## AlCd3InS6 in R3m
rVV10 results
computed band gap: 0.00 eV

## ORb6Te2 in P-3m1, in the unit cell of Cs6OTe2
DD-RSH-CAM results
computed band gap: 3.10 eV

## BrCaCl3InTl in Cm
PET-OMAD-S (machine-learned potential) results
G_VRH: 6.66 GPa
Hill-averaged Young's modulus: 16.75 GPa
highest Γ-point phonon frequency of the simulation cell: 239.8 cm^-1
enthalpy of mixing ΔH_mix from the Cm end members CaTlInBr4 and CaTlInCl4: 5.976 meV/atom
Poisson's ratio ν_H in the Hill approximation: 0.257
longitudinal wave speed c_L in a polycrystal: 2.198 km/s

## B6NbSc2 in P6/mmm
DFT-PBEsol results
atomic volume: 9.4 Å³ per atom

## AgCaO4Sb in I-4
DFT (r2SCAN) results
volumetric mass density: 4.087 g cm⁻³
avg. NN distance r_NN: 2.006 Å
unit-cell parameter a: 5.768 Å
average of the 4 shortest interatomic distances from the Ca site: 2.244 Å

## LaLi2InO4 in P-3m1
DFT-PBEsol results
atomic volume: 15.6 Å³ per atom

## Cd4S5Sn in I4/mmm
DFT (r2SCAN) results
unit-cell parameter a: 3.918 Å
cell parameter along the c axis: 27.46 Å
volumetric mass density: 5.740 g cm⁻³
avg. NN distance r_NN: 2.707 Å

## As5B2Ga2In in R3m, 3 GPa
PET-OMat-S (machine-learned potential) results
remark: without LO-TO splitting
maximum zone-center phonon frequency (no LO-TO splitting): 631 cm^-1

## chalcopyrite CuGaSe2, +1% biaxial strain in (100), no Poisson relaxation
HISS results
computed min. direct gap: 1.889 eV
strain-induced change in total energy: 2.061 meV/atom
mean biaxial stress (tension positive): 1.479 GPa
experiment: unstrained CuGaSe2 (chalcopyrite, I-42d): band gap = 1.7 eV (direct)

## ordered CdS0.6Te0.4 in R3m
DFT (r2SCAN) results
atomic volume: 29.1 Å³ per atom

## O3Sr2Zn in Immm
hybrid DFT (HSE06) results
minimum optical phonon frequency ω_min at the Γ point (imaginary modes negative): -93.34 cm^-1

## CrNZr2 in R-3m
DFT (LDA) results
DOS near E_F (about ±0.2 eV): 1.151 states/eV per atom
mean Fermi speed: 2.268 10⁵ m/s
DOS spin polarization near E_F: -14.29 %
largest atomic spin magnetic moment: 2.577 μB

## SiV3 in Pm-3m
RPA@r²SCAN results
formation energy from the elements: -0.31 eV/atom
experiment: SiV3 (Pm-3n): formation enthalpy = -163 kJ/mol (give or take 0.018, at 298.15 K, by fluorine combustion calorimetry)

## F6Mg2Sr in P-31m
DFT (LDA) results
electron band mass: 0.53 m₀

## Hf2N4VZr in Pmmm
DFT-PBEsol results
net spin moment: 0.14 μB/atom

## Al2AsIn2PSb2 in Fmm2, uniaxial strain ε = -1% along [100]
hybrid DFT (HSE06) results
computed band gap: 0.81 eV

## AgLaMg in I4/mmm
WC results
DOS near E_F (about ±0.2 eV): 1.013 states/eV per atom

## Co3Ga4Mn in P4/mmm, uniaxial strain ε = +1% along [001]
HISS results
DOS near E_F (about ±0.2 eV): 0.199 states/eV per atom
DOS spin polarization near E_F: -12.46 %
largest atomic spin magnetic moment: 4.381 μB
strain-induced change in total energy: 5.948 meV/atom
uniaxial stress σ (positive in tension): 0.738 GPa

## ordered Hf0.5Ti0.5Mo3 in Cmmm
MACE-MPA-0 (machine-learned potential) results
bulk elastic modulus: 238 GPa

## ordered V3Mo1.5W0.5 in Amm2
DFT-PBEsol results
formation energy from the elements: -0.10 eV/atom

## D022 Al3V in I4/mmm, (110) in-plane biaxial strain of +0.5%
DFT (r2SCAN) results
DOS near E_F (about ±0.2 eV): 0.216 states/eV per atom
mean Fermi speed: 2.030 10⁵ m/s
strain-induced change in total energy: 0.777 meV/atom
mean biaxial stress (tension positive): 1.696 GPa

## RbRhSe2 in R-3m
MN15 results
computed band gap: 3.14 eV

## Au3Cu2V in P4/mmm
DFT-PBEsol results
remark: not the ground state; doubtful; without LO-TO splitting
maximum zone-center phonon frequency (no LO-TO splitting): 243 cm^-1

## C in Fd-3m, shear strain of +1.12% between the [001] and [110] directions
N12 results
minimum optical phonon frequency ω_min at the Γ point (imaginary modes negative): 1280 cm^-1
mean clamped-ion dielectric constant: 6.493
long-wavelength index of refraction (isotropic average): 2.548
experiment: unstrained C (diamond, Fd-3m): electronic permittivity = 5.7 (square of refractive index), refractive index = 2.4 (293 K)